Benchmark for gamma-CuTi-type TiAg

### Formation energy
| source | value | notes |
|---|---|---|
| BLYP | -0.08 eV/atom | calculated |
| TM | -0.053 eV/atom | calculated |
| r2SCAN | -0.055 eV/atom | calculated |
| OFR2 | -0.074 eV/atom | calculated |
| HSEsol | -0.058 eV/atom | calculated |
| MS2 | -0.081 eV/atom | calculated |
| PBEsol | -0.082 eV/atom | calculated |
| LDA | -0.093 eV/atom | calculated |
| vdW-DF-cx | -0.08 eV/atom | calculated |
| SevenNet-0 (machine-learned potential) | -0.106 eV/atom | calculated |
| vdW-DF3-opt2 | -0.075 eV/atom | calculated |
| PET-OMATPES (a learned potential that was trained on r²SCAN), at its own relaxed structure and not DFT's | -0.06 eV/atom | calculated |
| PBE | -0.074 eV/atom | calculated |
| HSE06 | -0.041 eV/atom | calculated |
| measured | -3.199 kJ/mol, or -0.01658 eV/atom | formation enthalpy, powder, direct synthesis calorimetry |

### Lattice constant a
| source | value | notes |
|---|---|---|
| LAK | 2.948 Å | calculated |
| PBE | 2.914 Å | calculated |
| r²SCANh | 2.897 Å | calculated |
| optB88-vdW | 2.909 Å | calculated |
| PBE0 | 2.905 Å | calculated |
| r²SCAN+rVV10 | 2.886 Å | calculated |
| PBEsol | 2.873 Å | calculated |
| AM05 | 2.874 Å | calculated |
| HSE06+D3 | 2.845 Å | calculated |
| LDA | 2.838 Å | calculated |
| revPBE+D3 | 2.846 Å | calculated |
| r2SCAN | 2.9 Å | calculated |
| HSE06 | 2.885 Å | calculated |
| OFR2 | 2.887 Å | calculated |
| measured | 2.903 Å | - |
| measured | 4.11 Å | tP4 |

### Lattice constant c
| source | value | notes |
|---|---|---|
| PBEsol | 8.039 Å | calculated |
| revPBE | 8.288 Å | calculated |
| r2SCAN | 8.156 Å | calculated |
| B3LYP | 8.304 Å | calculated |
| PBE+D3 | 8.06 Å | calculated |
| PBE | 8.208 Å | calculated |
| HSE06 | 8.18 Å | calculated |
| HSEsol | 8.066 Å | calculated |
| r²SCANh | 8.144 Å | calculated |
| revPBE+D3 | 8.001 Å | calculated |
| MS2 | 8.024 Å | calculated |
| PBE0 | 8.179 Å | calculated |
| revTPSS | 8.043 Å | calculated |
| LDA | 7.951 Å | calculated |
| measured | 8.14 Å | B11 |
| measured | 8.15 Å | γCuTi type (B11), converted to the accepted unit cell |